Calculated properties

orthorhombic ordered Mg0.2Zn0.8O (Immm, No. 71) by HSE -> calculated energy gap 3.1 eV; vs experimental value: Mg0.2Zn0.8O (wurtzite, P63mc): band gap = 3.58 eV (film, 300 K, UV-Vis transmittance and reflectance)
tetragonal ordered Zr0.5Ti0.5O2 (P-421m, No. 113), +2% uniaxial strain parallel to [001] by GW (G0W0@r2SCAN) -> calculated energy gap 3.8 eV; vs experimental value: unstrained Zr0.5Ti0.5O2 (alloy, Pbcn): band gap = 3.65 eV (diffuse reflectance at room temperature)
monoclinic Al2AuS3I (Cm, No. 8) by DD-RSH-CAM -> calculated energy gap 2.9 eV
Al2Te3 (I41md) by r2SCANh -> calculated energy gap 2.5 eV; vs experimental value: Al2Te3 (phase not stated): band gap = 2.5 eV
monoclinic VMgF5 (C2/c, No. 15) by LDA -> calculated energy gap 0.0 eV
tetragonal C6H8FNS2 (P41, No. 76) by LDA -> calculated energy gap 3.4 eV
monoclinic Mn2NbTe6 (C2/m, No. 12), (010) in-plane biaxial strain of +0.8% by r2SCAN+rVV10 -> calculated energy gap 0.0 eV
hexagonal SnPtU (P-62m, No. 189), +1.5% uniaxial strain parallel to [1-100] by HISS -> calculated energy gap 0.0 eV
D022 Al3Ta by HSEsol -> calculated energy gap 0.0 eV; vs experimental value: band gap = 0 eV (metallic, no gap)
UMo4Al8 (I4/mmm) by r²SCAN (remark: doubtful: the cell isn't fully relaxed) -> calculated energy gap 0.0 eV
trigonal Pt4NbS6Se4 (P3m1, No. 156), +0.8% uniaxial strain parallel to [11-20] by GGA-PBEsol -> calculated energy gap 0.0 eV
Zr2TiS3Se3 (R3), +1% uniaxial strain along [11-20] by r2SCAN0 -> calculated energy gap 1.9 eV